With MACE-MPA-0 (machine-learned potential), we obtain for Nb₁₁Ru [Immm] (uniaxially strained by +3% along [010]) a volume per atom of 18.0 Å3/atom. Calculations on CaLaMn₄Ge₄ [P4/mmm] with PET-OMat-S (machine-learned potential) yield a volume per atom of 17.8 Å3/atom. With revTPSS, we obtain for HgMg₂S₂Te [P3m1] (uniaxially strained by +0.5% along [0001]) a volume per atom of 27.2 Å3/atom. Calculations on C15 TiCo₂ with PET-OMat-S (machine-learned potential) yield a volume per atom of 12.2 Å3/atom. Experimentally, it has a volume of 12.55 Å³/atom (diffraction).